Computed values

* Ag2HgSnS4 (I-42m), uniaxial [001] strain of -0.5%: HSE06 computed Eg^dir 1.004 eV, strain energy 0.060 meV/atom, σ (uniaxial, tension positive) -0.155 GPa; vs experiment: unstrained Ag2HgSnS4 (wurtzite-stannite, Pmn21): band gap 1.32 eV
* BaPtSn3 (I4mm): OFR2 cell volume per atom 26.5 Å^3/atom
* CsGaCdBr6 (P312): HSE06 frequency of the lowest Γ-point optical mode (negative values denote imaginary frequencies) 34.70 1/cm
* TiNiIn (P6_3/mmc): HSE06 incompressibility 133 GPa
* Cu2MnI4 (I-42m), with the lattice vectors of Cu2CoI4: PBEsol+DMFT computed band gap Eg 2.80 eV
* FrCu3S2 (P-3m1): BLYP+D4+SOC cell volume per atom 27.8 Å^3/atom
* Pd2Ag2Al (I4/mmm), shear strain of +1.5% between the [100] and [001] directions: EAM (force field) (remark: doubtful: it relaxed to a cell whose proportions differ from the given one's by over 8%; without LO-TO splitting) top zone-centre optical mode 284 1/cm
* GaAl2P2Sb (Imm2): PBEsol cell volume per atom 23.0 Å^3/atom
* InPbI2Br (Cm): r2SCAN highest Γ-point phonon frequency of the simulation cell 132.4 1/cm
* strontium gallate (P2_1), with the lattice vectors of SrAl2O4: HSE06 computed band gap Eg 4.97 eV; vs experiment: unstrained SrGa2O4 (phase not stated): optical gap 4.7 eV (optical absorption)
* TaPtGa (F-43m): r2SCAN (remark: doubtful) harmonic average of the effective mass of holes over crystal directions 0.494 mₑ
* SrCu2Ge2 (I4/mmm): r2SCAN electron-phonon resistivity at 300 K 11.1 μΩ-cm
* As2SSe2 (R-3m): SevenNet-l3i5+D3(BJ) (machine-learned potential) incompressibility 57 GPa
* zinc-blende indium(III) phosphide, shear strain of +5.4% between the [001] and [110] directions: PBEsol (remark: without LO-TO splitting) top zone-centre optical mode 299 1/cm; vs experiment: unstrained InP (zinc blende (B3), F-43m): highest zone-centre phonon 306.9 cm⁻¹ (confocal micro-Raman)
* Sr3CaSiGeO8 (C2): HSE06 computed band gap Eg 5.40 eV
* Zr2InC (R3m), with the lattice vectors of Nb2InC: r2SCAN+SOC N(E) within ~0.2 eV of EF 0.280 states/eV per atom, average electron speed at the Fermi level 5.306 10⁵ m/s
* LaScGe2O7 (C2): HSE06 computed band gap Eg 5.83 eV
* Mg2Ga (P-62m): r2SCAN N(E) within ~0.2 eV of EF 0.269 states/eV per atom
* GeS (P3m1): SCAN+rVV10 computed Eg^dir 2.034 eV; vs experiment: GeS (Pnma): smallest direct gap 1.59 eV (single crystal, 295 K, photoreflectance)
* EuOCl (R-3m): HSE06 (remark: doubtful) computed band gap Eg 3.16 eV
* ScZrCoZn (P4mm), shear strain of +1.5% between the [001] and [100] directions: HSE06 magnetic moment per atom 0.24 μ_B/atom
* In5AlSb6 (P3m1): PET-MAD-S 1.6 (machine-learned potential) frequency of the lowest Γ-point optical mode (negative values denote imaginary frequencies) 22.35 1/cm
* MgCdHg2Se4 (I-42m), uniaxial [100] strain of -0.8%: PET-OMAD-S+D3(BJ) (machine-learned potential) (remark: without LO-TO splitting) top zone-centre optical mode 290 1/cm
* Ca2Ga4Se7S (Pm): PBEsol (remark: doubtful) harmonic average of the effective mass of holes over crystal directions 0.596 mₑ
* SrPb3Te4 (Cmmm): r2SCAN one-third of the trace of the high-frequency dielectric tensor 14.50, zero-frequency electronic refractive index (directional average) 3.808
* BaAgZn2 (R3m): PET-OMAD-S (machine-learned potential) frequency of the lowest Γ-point optical mode (negative values denote imaginary frequencies) 47.97 1/cm
* Nb8NiRu3 (C2/m): SG4 cell volume per atom 16.0 Å^3/atom
* Li2ZrGeN2O2 (Pmm2): r2SCAN average nearest-neighbor distance around Zr (CN = 6) 2.148 Å
* CaLaPd2As2 (P-3m1): PET-OMat-S (machine-learned potential) cell volume per atom 22.3 Å^3/atom
* CsLiZnO2 (I-4m2): PET-OMAD-S (machine-learned potential) (remark: without LO-TO splitting) top zone-centre optical mode 486 1/cm
* LiHg2BSe4 (I-4), (001) plane strained biaxially by +1.5%: PBE0 frequency of the lowest Γ-point optical mode (negative values denote imaginary frequencies) 32.45 1/cm
* ZrNi6Al (P4/mmm), +3% biaxial strain in the (110) plane, other dimensions held: HSE06 computed band gap Eg 0.00 eV